Calculated properties

Task: estimate the hybrid DFT (HSE06) result for Cs2LiTbCl6 in Fm-3m (remark: 4f levels left out).
Answer: computed smallest direct band-gap energy E_g,dir 6.37 eV and bandgap calculated with spin–orbit coupling (SOC) 6.28 eV

Q: What does hybrid DFT (HSE06) give for Cd2Ta2O7 in Fd-3m?
A: The computed smallest direct band-gap energy E_g,dir is 4.09 eV and the bandgap calculated with spin–orbit coupling (SOC) is 3.63 eV.
Measurements on it find a band gap of 3.35 eV.

Q: What does hybrid DFT (HSE06) give for LiBa2ScO4 in P4/mmm, No. 123?
A: The computed smallest direct band-gap energy E_g,dir is 3.25 eV and the bandgap calculated with spin–orbit coupling (SOC) is 3.12 eV.

Task: estimate the hybrid DFT (HSE06) result for K2(NO2)(NO3) in Cm, No. 8.
Answer: computed smallest direct band-gap energy E_g,dir 4.53 eV

Task: estimate the DFT (r2SCAN) result for InGaTe3 in Cc, No. 9.
Answer: computed smallest direct band-gap energy E_g,dir 1.06 eV

Q: What does hybrid DFT (HSE06) give for matlockite-type BaClF?
A: The computed smallest direct band-gap energy E_g,dir is 6.83 eV.

Task: estimate the hybrid DFT (HSE06) result for NaTeF5 in Pnma, No. 62.
Answer: computed smallest direct band-gap energy E_g,dir 6.92 eV and bandgap calculated with spin–orbit coupling (SOC) 6.81 eV

Q: What does hybrid DFT (HSE06) give for ScGaO3 in P6_3cm, No. 185?
A: The computed smallest direct band-gap energy E_g,dir is 5.11 eV.

Task: estimate the hybrid DFT (HSE06) result for CaTeO4 in Pbcn, No. 60.
Answer: computed smallest direct band-gap energy E_g,dir 4.41 eV

Task: estimate the DFT (r2SCAN) result for HgCd2Te3 in P3m1.
Answer: computed smallest direct band-gap energy E_g,dir 0.40 eV

Task: estimate the DFT (r2SCAN) result for CaBi4O9 in Cmc2_1, No. 36.
Answer: computed smallest direct band-gap energy E_g,dir 0.62 eV

Q: What does hybrid DFT (HSE06) give for CdTeO4 in P2/c, No. 13?
A: The computed smallest direct band-gap energy E_g,dir is 2.86 eV, the bandgap calculated with spin–orbit coupling (SOC) is 2.46 eV, the mass density is 6.58 g/cm³ and the energy above the convex hull of competing phases is 21 meV atom⁻¹.

Q: What does hybrid DFT (HSE06) give for InS in Pnnm?
A: The computed smallest direct band-gap energy E_g,dir is 2.65 eV, the bandgap calculated with spin–orbit coupling (SOC) is 2.53 eV, the mass density is 4.77 g/cm³ and the energy above the convex hull of competing phases is 18 meV atom⁻¹.
As measured, it has a smallest direct gap of 2.58 eV (orthorhombic, single crystal, 10 K, optical absorption), a band gap of 2.11 eV (orthorhombic, single crystal, 10 K, optical absorption) and a density of 5.2 g/cm³ (orthorhombic, 298 K).

Task: estimate the hybrid DFT (HSE06) result for HfSe2S in P2_1/m, No. 11.
Answer: computed smallest direct band-gap energy E_g,dir 1.36 eV

Task: estimate the hybrid DFT (HSE06) result for orthorhombic Zr3N4.
Answer: computed smallest direct band-gap energy E_g,dir 1.98 eV
Experiment gives Zr3N4 (cubic Th3P4 type, I-43d) a band gap of 1.6 eV (direct; spectroscopy combined with theory, soft X-ray spectroscopy).

Q: What does hybrid DFT (HSE06) give for Zn3Ga2Se6 in R3, No. 146?
A: The computed smallest direct band-gap energy E_g,dir is 2.23 eV and the bandgap calculated with spin–orbit coupling (SOC) is 2.13 eV.